Calculated properties

FeLa4Sb2Se10 in Pbcm, orthorhombic | r2SCAN0 | V/N: 25.7 A^3/atom [lab value: volume = 25.19 Å³/atom (293 K, diffraction)]
Cs2HgSe8Sn3 in P212121, orthorhombic | vdW-DF2 | V/N: 38.0 A^3/atom [lab value: volume = 33.20 Å³/atom (293 K, diffraction)]
GdRh2Si2 in I4/mmm, tetragonal | PBE+D3 | V/N: 16.1 A^3/atom
trirutile NiO6Ta2 | r2SCANh | V/N: 11.2 A^3/atom [lab value: volume = 11.33 Å³/atom (diffraction)]
half-Heusler HfNiSn | HSE06+D3 | V/N: 17.9 A^3/atom [lab value: volume = 18.76 Å³/atom (diffraction)]
FHg in I4/mmm, tetragonal | MS2 | V/N: 18.5 A^3/atom [lab value: volume = 18.25 Å³/atom (diffraction)]
UO in Fm-3m | AM05 | V/N: 13.7 A^3/atom [lab value: volume = 14.89 Å³/atom (diffraction)]
CaB6 in Pm-3m | DFT-PBE | V/N: 10.2 A^3/atom [lab value: volume = 10.17 Å³/atom (diffraction)]
Ge2Sr in P-3m1, trigonal | DFT-HSE06 | V/N: 25.4 A^3/atom [lab value: volume = 25.11 Å³/atom (diffraction)]
Ga4Se7Sn in Pc, monoclinic | HSE06+D3 (remark: D3 may have made this false) | V/N: 25.6 A^3/atom [lab value: volume = 26.25 Å³/atom (293 K, diffraction)]
Pb3Y5 in P63/mcm, hexagonal | LAK | V/N: 30.8 A^3/atom
chalcopyrite GeP2Zn in I-42d, tetragonal | revPBE | V/N: 20.9 A^3/atom [lab value: volume = 20.05 Å³/atom (diffraction)]
B2 GaNi | DFT-PBE | V/N: 12.5 A^3/atom [lab value: volume = 12.02 Å³/atom (diffraction)]
zinc-blende BP in F-43m, cubic, r2SCAN-optimized structure | AFQMC (remark: in a supercell of 8 atoms, carried to the infinite crystal by the RPA) | V/N: 11.6 A^3/atom [lab value: volume = 11.68 Å³/atom (diffraction)]
pyrite-type OsS2 in Pa-3 | revPBE+D3 | V/N: 14.6 A^3/atom [lab value: volume = 14.79 Å³/atom (diffraction)]
Fe2Mo3O8 in P63mc, hexagonal | optB88-vdW | V/N: 11.1 A^3/atom [lab value: volume = 11.16 Å³/atom (diffraction)]